Calculations on K2CaGe2S4 (No. 12) with r2SCAN meta-GGA yield an isotropic shear modulus μ (Hill approximation) of 14.79 GPa, a Young's modulus (Voigt–Reuss–Hill average) of 37.88 GPa, a Γ-point frequency of the computational cell's topmost phonon branch of 336.0 cm-1, a Hill-averaged Poisson ratio of 0.280, a polycrystalline longitudinal sound velocity of 4.082 km s⁻¹ and a transverse acoustic velocity v_T in polycrystalline form of 2.256 km s⁻¹.
Calculations on cubic aluminium antimonide with TM yield a theoretical band-gap energy of 1.2 eV. In experiments on it, the band gap is 1.6 eV (zincblende, 0 K).
With r2SCAN meta-GGA, we obtain for MgLa2Al (No. 225) an electronic density of states near the Fermi level (within about 0.2 eV) of 0.760 states/eV per atom, a Fermi-surface average of v_F of 2.596 10⁵ m/s, an isotropic shear modulus μ (Hill approximation) of 26.37 GPa, a Young's modulus (Voigt–Reuss–Hill average) of 65.37 GPa, an elastic tensor component C11 of 59.07 GPa and an elastic tensor component C12 of 33.19 GPa.
Calculations on SrBi2S4 (No. 166) with r2SCAN+rVV10 yield a calculated density of 5.670 g/cm³, an avg. NN distance r_NN of 2.828 Å, a unit cell dimension a of 4.091 Å, a lattice parameter c of 38.42 Å and a mean bond length between the Sr site and its 6 nearest neighbours of 2.951 Å.
Calculations on TiSTe (No. 187) (under 6 GPa pressure) with HSE06+D3(BJ) yield a net spin moment of 0.1 μ_B/atom.
With AM05, we obtain for dicopper antimonide (No. 225) an average volume per atom of 18 Å³ per atom. Measurements on Cu2Sb (P4/nmm) find a volume of 16.28 Å³/atom (diffraction).
Calculations on Al3PAs2 (Imm2) with GFN1-xTB (tight binding) yield a compression modulus of 68 GPa.
With GGA-PBEsol, we obtain for TaWMoAs3 (No. 146) (lattice fixed to that of TaWMoP3) an electronic density of states near the Fermi level (within about 0.2 eV) of 0.479 states/eV per atom, a Drude plasma energy ħω_p averaged over directions of 4.861 eV, an intraband plasma frequency ω_p (E ∥ ab) of 4.242 eV, a c-axis Drude plasma frequency of 5.908 eV, a ρ_0λ averaged over transport directions of 11.49 10⁻¹⁶ Ω m² and an in-plane ρλ product of 13.84 10⁻¹⁶ Ω m².
Calculations on rock-salt ScS (Fm-3m) (-2.25% uniaxial strain along [001]) with HSE06 hybrid DFT yield an electronic density of states near the Fermi level (within about 0.2 eV) of 0.402 states/eV per atom, a Fermi-surface average of v_F of 9.377 10⁵ m/s, an E_strain of 7.341 meV per atom and a σ (uniaxial, tension positive) of -6.293 GPa.
With HSE06 hybrid DFT, we obtain for CaPd2Ag4 (I4/mmm) a heat of formation of -0.3 eV atom⁻¹.
Calculations on Cu2Al (No. 12) (lattice fixed to that of Ag2Al) with r2SCAN meta-GGA (remark: without LO-TO splitting) yield a highest phonon wavenumber at q = 0 (without LO–TO splitting) of 165 cm-1.
Calculations on ZnHgO2 (No. 15) ((001) biaxial strain, ε = -1.5%) with GGA-PBEsol (remark: doubtful) yield a mean electronic dielectric constant ε_∞ of 7.155 and a long-wavelength index of refraction (isotropic average) of 2.675.
Calculations on MgTaN2 (No. 166) with GGA-PBEsol yield an elastic tensor component C13 of 105.4 GPa, an elastic tensor component C33 of 430.0 GPa, an elastic tensor component C44 of 133.8 GPa, a Drude plasma energy ħω_p averaged over directions of 5.624 eV, an intraband plasma frequency ω_p (E ∥ ab) of 6.553 eV and a c-axis Drude plasma frequency of 2.998 eV.
Calculations on Ba2CuAu (No. 194) with GGA-PBEsol yield a compression modulus of 20 GPa.
With MACE-MPA-0 (machine-learned potential), we obtain for K2TaNbO6 (No. 44) ((010) biaxial strain, ε = +1%) an average volume per atom of 14 Å³ per atom.
With GGA-PBEsol, we obtain for LaRuSn3 (No. 107) a compression modulus of 87 GPa.
With r2SCAN+SOC, we obtain for barium hexafluorostannate (No. 148) an average volume per atom of 15 Å³ per atom.
With LAK, we obtain for SnPbSi2O8 (No. 12) an average volume per atom of 10 Å³ per atom.
With GGA-PBEsol, we obtain for CrB-type niobium monoboride (No. 63) ((001) biaxial strain, ε = +0.8%) an average volume per atom of 11 Å³ per atom. As measured, unstrained NbB (Cmcm) has a volume of 11.39 Å³/atom (diffraction).
Calculations on Sc2C (I41/amd) (on the lattice of Sc2O) with r2SCAN meta-GGA (remark: doubtful) yield a basal-plane ρ_e-ph at room temperature of 70.98 μΩ cm, a phonon-limited resistivity along the c axis at room temperature of 68.81 μΩ cm, an electron-phonon coupling constant λ of 0.213 and an electron MFP at room temperature of 4.533 nm.
Calculations on AsS2 (No. 4) with PET-OMat-S+D3(BJ) (machine-learned potential) yield an average volume per atom of 21 Å³ per atom.
With HSE06 hybrid DFT, we obtain for Be4SO3 (Amm2) a theoretical lowest direct band-gap energy E_dir of 4.199 eV.
With r2SCAN meta-GGA, we obtain for TaRh2B4 (Immm) (+1.5% uniaxial strain along [001]) a distance from B to its farthest first-shell neighbor of 1.847 Å and a strain averaged over the two transverse directions of -0.430 %.
Calculations on Rb2GeClBr3 (Immm) with BEEF-vdW (remark: without LO-TO splitting) yield a highest phonon wavenumber at q = 0 (without LO–TO splitting) of 115 cm-1.
Calculations on La2Co3Ge (R-3m) (on the lattice of La2Rh3Ge) with GGA-PBEsol yield a lowest optical phonon frequency at Γ (imaginary shown as negative) of -49.64 cm-1.
With rVV10, we obtain for PdNb2S4Se2 (No. 12) an average volume per atom of 21 Å³ per atom.
With r2SCAN meta-GGA, we obtain for CsNaAuBi (No. 40) an average volume per atom of 39 Å³ per atom.
With GAM, we obtain for PbGe2SSeTe (No. 107) an average volume per atom of 30 Å³ per atom.
Calculations on Si2STeSe2 (No. 8) with r2SCAN+rVV10 yield a heat of formation of -0.4 eV atom⁻¹.
With r2SCAN meta-GGA, we obtain for LaZrPt2Ge2 (No. 164) an average volume per atom of 20 Å³ per atom.
With vdW-DF2, we obtain for rhombohedral BiAlO3 an average volume per atom of 12 Å³ per atom.
Calculations on CdZn3SeTeS2 (No. 25) with HSE06 hybrid DFT yield a theoretical lowest direct band-gap energy E_dir of 1.744 eV, an isotropic shear modulus μ (Hill approximation) of 25.80 GPa, a Young's modulus (Voigt–Reuss–Hill average) of 67.66 GPa, a Hill-averaged Poisson ratio of 0.311, a polycrystalline longitudinal sound velocity of 4.355 km s⁻¹ and a transverse acoustic velocity v_T in polycrystalline form of 2.280 km s⁻¹.